Computed values

[DFT (PBEsol)] rhombohedral HfTiN2 [No. 160]: bulk elastic modulus = 206 GPa
[PET-OMAD-S (machine-learned potential)] Sn3Ge5 [P-43m]: bulk elastic modulus = 52 GPa
[PET-OMAD-S (machine-learned potential)] hexagonal Be [No. 194], pressure: 4.5 GPa: bulk elastic modulus = 138 GPa; vs lab value: Be (P63/mmc) at ambient pressure: bulk modulus = 119 GPa (isothermal)
[DFT (PBEsol)] hexagonal RuAl [No. 194]: bulk elastic modulus = 205 GPa; vs lab value: RuAl (Pm-3m): bulk modulus = 208 GPa
[PET-OMAD-S (machine-learned potential)] zinc-blende ZnS [F-43m], at 2.5 GPa: bulk elastic modulus = 87 GPa; vs lab value: ZnS (cubic, F-43m) at ambient pressure: bulk modulus = 77.1 GPa
[DFT (PBEsol)] AlBP2 [P3m1], -1.5% uniaxial strain along [1-100]: bulk elastic modulus = 112 GPa
[DFT (PBEsol)] orthorhombic HfZrNi4Si4 [No. 65]: bulk elastic modulus = 189 GPa
[DFT (PBEsol)] cubic Sr3CaS4 [No. 221]: bulk elastic modulus = 55 GPa
[DFT (PBEsol)] ZrNbCN [I41md]: bulk elastic modulus = 282 GPa
[PET-OMAD-S (machine-learned potential)] α-quartz SiO2 [P3221]: bulk elastic modulus = 34 GPa; vs lab value: bulk modulus = 39 GPa (quartz, 298 K)
[PET-OMAD-S (machine-learned potential)] rhombohedral CsLaS2 [No. 166]: bulk elastic modulus = 39 GPa
[DFT (PBE)] bcc Li: bulk elastic modulus = 14 GPa; vs lab value: bulk modulus = 11.5 GPa (compressibility)
[DFT (PBE)] B1 KI: bulk elastic modulus = 11 GPa; vs lab value: bulk modulus = 12.2 GPa (adiabatic)
[PET-OMAD-S (machine-learned potential)] tetragonal SnGeO4 [No. 88]: bulk elastic modulus = 188 GPa
[PET-OMAD-S (machine-learned potential)] fcc Ag: bulk elastic modulus = 112 GPa; vs lab value: bulk modulus = 105 GPa (adiabatic)
[DFT (PBEsol)] trigonal WSiC2 [No. 156]: bulk elastic modulus = 235 GPa
[DFT (PBEsol)] cubic BaPt2 [No. 227]: bulk elastic modulus = 125 GPa
[PET-MAD-S 1.6 (machine-learned potential)] trigonal TiNbB [No. 156]: bulk elastic modulus = 142 GPa
[PET-OMAD-S (machine-learned potential)] tetragonal Sr2TeS [No. 123]: bulk elastic modulus = 45 GPa
[DFT (PBEsol)] BaPb3F8 [Pm-3m]: bulk elastic modulus = 73 GPa
[DFT (PBEsol)] zinc-blende GaP: bulk elastic modulus = 85 GPa; vs lab value: bulk modulus = 89 GPa (cubic)
[DFT (PBEsol)] rock-salt CsCl [No. 225]: bulk elastic modulus = 15 GPa; vs lab value: CsCl (Pm-3m): bulk modulus = 18.2 GPa (295 K, average of room-temperature measurements in Landolt-Börnstein)
[DFT (PBEsol)] rhombohedral Ga2PAs [No. 166], fixed Al2PAs cell: bulk elastic modulus = 104 GPa
[DFT (PBEsol)] cubic LiCu2Al [No. 225]: bulk elastic modulus = 97 GPa
[DFT (PBEsol)] orthorhombic W2IrCu [No. 25]: bulk elastic modulus = 308 GPa
[PET-OMAD-S (machine-learned potential)] trigonal AlBPSb [No. 156]: bulk elastic modulus = 87 GPa
[PET-OMAD-S (machine-learned potential)] tetragonal TiPt2Al [No. 99]: bulk elastic modulus = 166 GPa
[PET-OMAD-S (machine-learned potential)] trigonal InAlNSb [No. 156]: bulk elastic modulus = 68 GPa
[DFT (PBEsol)] cubic RuWMo2 [No. 225]: bulk elastic modulus = 297 GPa
[PET-OMAD-S (machine-learned potential)] monoclinic Cd4Te3Se [No. 8]: bulk elastic modulus = 42 GPa
[PET-OMAD-S (machine-learned potential)] rock-salt KCl, pressure: 2 GPa: bulk elastic modulus = 28 GPa; vs lab value: KCl (NaCl structure, Fm-3m) at ambient pressure: bulk modulus = 17.4 GPa (298 K, adiabatic)
[DFT (PBEsol)] rhombohedral SiSn [No. 166]: bulk elastic modulus = 53 GPa